Calculated properties

InGaAlN3 [Cc] was studied in PBE, where its volume per atom equals 13 Å³/atom.

orthorhombic Mg7SiN6 [Ibam, no. 72] was studied in MACE-MPA-0+D3(BJ) (machine-learned potential), where its volume per atom equals 11 Å³/atom.

Experimentally, La3InN (Pm-3m) has a volume of 26.96 Å³/atom (diffraction). Within optB88-vdW, antiperovskite La3InN [Pm-3m] is found to have a volume per atom of 28 Å³/atom.

In the lab, GeO2 (P42/mnm) shows a volume of 9.26 Å³/atom (diffraction). rutile GeO2 was studied in PET-OMAD-S (machine-learned potential), where its volume per atom equals 9 Å³/atom.